YLaMg in No. 107, Cd replacing Mg (CdMg), 1/9 substitution | r2SCAN-L | N(E) within ~0.4 eV of E$_F$ 1.272 states/eV per atom
MgCdZn3Te5 in Imm2, (100) surface, 8.8 Å film | LDA | E$_{surf}$ 0.42 J m⁻²
KIO$_3$ in No. 31 | PBEsol | volume 17.0 A^3/atom; vs experiment: KIO3 (P1): volume = 17.76 Å³/atom (diffraction)
BaBi2O6 in P-31m, (10-11) surface, 14.8 Å film | r2SCAN | EA 5.36 eV
Mo$_3$WTa in No. 107, vanadium replacing Ta, doped with 20% vanadium | r2SCAN | a-axis length 3.165 Å | unit cell dimension c 15.89 Å | ⟨d$_{NN}$⟩ (dopant site, 8-fold coordination) 2.748 Å | relative change in volume per atom -1.084 %
K2AsPH2 in P1 | r2SCAN50 | calculated energy gap 4.64 eV
AgLaMgSi$_2$ in No. 119, neutral Si-on-Mg antisite defect (SiMg), 25-site supercell | HSE06 | N(E) within ~0.4 eV of E$_F$ 0.344 states/eV per atom
Ga$_2$PdRu in No. 123, (110)-oriented surface, slab thickness = 10.8 Å | r2SCAN | work function Φ 4.82 eV